DFT results

| Compound | Space group | System | Functional | Remark | Result | measured |
|---|---|---|---|---|---|---|
| PtCu | P-6m2 | - | PET-OMAD-S (machine-learned potential) | - | E$_{form}$ -0.14 eV atom⁻¹ | - |
| ZnSe | P6$_3$/mmc | - | PW91 | - | E − E$_{ZB}$ 323.2 meV atom⁻¹ | - |
| GeCoSi | F$\bar{4}$3m | - | PET-OMat-S (machine-learned potential) | without LO-TO splitting | maximum zone-center phonon frequency (no LO-TO splitting) 287 cm-1 | - |
| B$_3$N$_2$P | I$\bar{4}$m2 | under biaxial strain of -2% in the (100) plane | AM05 | - | theoretical band-gap energy 0.89 eV | - |
| cuprite (Cu$_2$O) | - | - | DFT-PBEsol | - | theoretical band-gap energy 0.55 eV | band gap 2.2 eV (cuprite) |
| Ge3Si | P-4m2 | +3% uniaxial strain along [001] | DFT (r2SCAN) | - | lattice constant a 3.937 angstrom; c 5.773 angstrom; ρ 4.564 g cm⁻³; mean nearest-neighbour distance 2.431 angstrom; minimum first-shell coordination distance d$_{min}$ of Si 2.422 angstrom; distance from Si to its farthest first-shell neighbor 2.422 angstrom | - |
| Ag$_3$Pd | Pm$\bar{3}$m | - | DFT-PBEsol | - | theoretical band-gap energy 0.00 eV | - |
| D03 Cu$_3$Al | - | - | EAM (force field) | - | volume per atom 11.3 A^3/atom | - |
| ScInAl2N4 | R3m | - | PET-MAD-S 1.6 (machine-learned potential) | - | lowest ω$_{opt}$(Γ) (< 0 if imaginary) 132.9 cm-1 | - |
| Al$_2$NP | P3m1 | - | DFT (LDA) | - | arithmetic mean of the Voigt and Reuss shear moduli 59.20 GPa; E$_{Hill}$ 153.0 GPa; second-order elastic constant C$_{11}$ 197.7 GPa; second-order elastic constant C$_{12}$ 81.88 GPa; second-order elastic constant C$_{13}$ 71.37 GPa; second-order elastic constant C$_{33}$ 264.4 GPa | - |
| In$_2$AlN$_3$ | P$\bar{3}$m1 | - | DFT-PBEsol | - | volume per atom 11.1 A^3/atom | - |
| Ag$_2$AuGe | F$\bar{4}$3m | - | DFT-PBEsol | - | density of states within about 0.2 eV of the Fermi energy 0.189 states/eV per atom; Fermi velocity averaged over the Fermi surface 10.58 10⁵ m/s; second-order elastic constant C$_{11}$ 115.7 GPa; second-order elastic constant C$_{12}$ 117.6 GPa; second-order elastic constant C$_{44}$ 35.29 GPa | - |
| In2AlP3 | I-4m2 | - | DFT (r2SCAN) | - | theoretical band-gap energy 1.77 eV | - |
| W$_7$Ta | Pm$\bar{3}$ | - | EAM (force field) | - | polycrystalline longitudinal sound velocity 5.009 km/s; v$_t$ (polycrystal) 2.726 km/s; elastic Debye temperature θ$_D$ 354.6 K | - |
| cubic BAs | F-43m | +1.2% uniaxial strain along [111] | PBE+D3 | - | E$_{strained}$ − E$_{unstrained}$ 1.944 meV atom⁻¹; longitudinal stress in uniaxial tension (+) or compression (−) 3.737 GPa | - |
| CdZnS$_2$ | P3m1 | - | DFT-PBE | - | E$_{form}$ -0.71 eV atom⁻¹ | - |
| WTaNb2C4 | P4/mmm | - | DFT-PBEsol | without LO-TO splitting | maximum zone-center phonon frequency (no LO-TO splitting) 620 cm-1 | - |
| TaMo | P4/nmm | - | DFT-PBEsol | - | density of states within about 0.2 eV of the Fermi energy 0.583 states/eV per atom; Fermi velocity averaged over the Fermi surface 7.337 10⁵ m/s; intraband plasma frequency ω$_p$ (isotropic average) 7.576 eV; Drude ħω_p (ab-plane component) 7.733 eV; c-axis unscreened plasma energy 7.250 eV; (ρλ)_avg over directions 7.189 10⁻¹⁶ Ω m² | - |
| zincblende CdSe | F$\bar{4}$3m | under biaxial strain of -1% in the (001) plane | DFT-PBEsol | - | compression modulus 53 GPa | unstrained CdSe (P63mc): bulk modulus 53 GPa |
| tetragonal LaVO$_4$ | I4$_1$/amd | - | PET-OMAD-S (machine-learned potential) | - | compression modulus 60 GPa | LaVO4 (I41/amd): bulk modulus 93 GPa (nanostructure, high-pressure XRD) |
| GaBNAs | P$\bar{6}$m2 | - | PBE+D3(BJ) | - | E$_{form}$ 0.18 eV atom⁻¹ | - |
| B$_2$NAs | P$\bar{4}$m2 | uniaxial ε_[110] = +3%, ε$_⊥$ = 0 | GFN1-xTB (tight binding) | - | theoretical lowest direct band-gap energy E$_{dir}$ 2.046 eV | - |
| Zr$_2$Ni | I4/mcm | uniaxial ε_[100] = +2.4%, ε$_⊥$ = 0 | DFT-PBEsol | - | ρ(300 K) 79.1 μΩ cm | - |
| GaAu | P4/nmm | - | SCAN | - | volume per atom 17.0 A^3/atom | GaAu (Pnma): volume 17.14 Å³/atom (diffraction) |